Calculated properties

LuAlTa2O8 [P2]
functional: GGA-PBEsol
density: 8.562 g/cm³
mean distance to the nearest neighbour: 1.935 Å
lattice constant a: 4.731 Å
lattice constant b: 5.621 Å
lattice constant c: 5.045 Å
β of the conventional cell: 90.82 °

In4Sb3As [Amm2]
functional: GGA-PBE
density: 5.374 g/cm³
mean distance to the nearest neighbour: 2.781 Å
lattice constant a: 4.619 Å
lattice constant b: 9.234 Å
lattice constant c: 13.03 Å
mean distance from the Sb site to its 4 nearest neighbours: 2.855 Å

GaAs, +2.4% biaxial strain in the (110) plane
functional: GGA-PBE
density: 4.877 g/cm³
mean distance to the nearest neighbour: 2.505 Å
shortest distance from As to its first shell of neighbours: 2.505 Å
longest distance from As to its first shell of neighbours: 2.535 Å
strain normal to the (110) plane: -1.049 %
experimental value: unstrained GaAs (cubic, F-43m): density = 5.31 g/cm³ (298 K)

Zn5Sb [R32]
functional: GGA-PBE
density: 6.264 g/cm³
mean distance to the nearest neighbour: 2.668 Å
lattice constant a: 4.487 Å
lattice constant c: 20.46 Å
mean distance from the Sb site to its 6 nearest neighbours: 2.822 Å

SbBiSe2Te [R3m]
functional: PBE+D3(BJ)
density: 7.094 g/cm³
mean distance to the nearest neighbour: 2.939 Å
lattice constant a: 4.163 Å
lattice constant c: 28.84 Å
mean distance from the Bi site to its 6 nearest neighbours: 3.054 Å
experimental value: a = 4.16, c = 29.41 Å (powder XRD of crushed crystals)

Fe3CoMn3 [Cm]
functional: GGA-PBEsol
remark: doubtful
density: 9.245 g/cm³
mean distance to the nearest neighbour: 2.400 Å
lattice constant a: 7.664 Å
lattice constant b: 3.433 Å
lattice constant c: 5.396 Å
β of the conventional cell: 98.10 °

AlPO4 [I-42m]
functional: r²SCAN+D3(BJ)
density: 2.882 g/cm³
mean distance to the nearest neighbour: 1.593 Å
lattice constant a: 5.399 Å
lattice constant c: 4.821 Å
mean distance from the O site to its 2 nearest neighbours: 1.683 Å
experimental value: AlPO4 (phase not stated): density = 2.56 g/cm³ (296 K)

In2Ga [Cmmm]
functional: GGA-PBEsol
density: 7.193 g/cm³
mean distance to the nearest neighbour: 3.107 Å
lattice constant a: 4.673 Å
lattice constant b: 12.71 Å
lattice constant c: 4.656 Å